Calculated properties

crystal; space group; case; theory; cell volume per atom [Å³/atom]; experimental value
Nb4SiC2P; P-6m2; -; AM05; 13.6; -
Ni2TiAs2; P-3m1; -; LDA; 14.3; -
TaNbGe2Si2; C2/m; -; MACE-MPA-0 (machine-learned potential); 15.6; -
Na5CuSbAs; R3m; -; PBEsol; 24.2; -
Cd4PbTe2Se3; Cm; -; PBEsol; 31.6; -
IrPtBaGe2; I-4m2; -; r²SCAN; 22.0; -
Ag3Pd4; I4/mmm; -; PET-OMat-S (machine-learned potential); 16.3; -
HfZr3C; Pm-3m; -; MACE-MPA-0 (machine-learned potential); 19.6; -
Cu3InPd2; P4/mmm; -; PBEsol; 14.0; -
GaLa2Si2; P4/mbm; -; HISS; 24.1; -
Zn6HgCdS8; P3m1; -; PET-MAD-S 1.6 (machine-learned potential); 21.0; -
delafossite CoPdO2; -; at 7.5 gigapascals; PBEsol; 9.8; -
AtI3; Cmc2_1; -; rev-vdW-DF2; 46.1; -
SiO2; C2; -; BEEF-vdW; 17.3; SiO2 (P3121): volume = 12.58 Å³/atom (diffraction)
MnGa2Al6; P-62m; -; r²SCAN; 15.4; -
PbAg2MgSe4; I-42m; -; r²SCAN; 28.2; -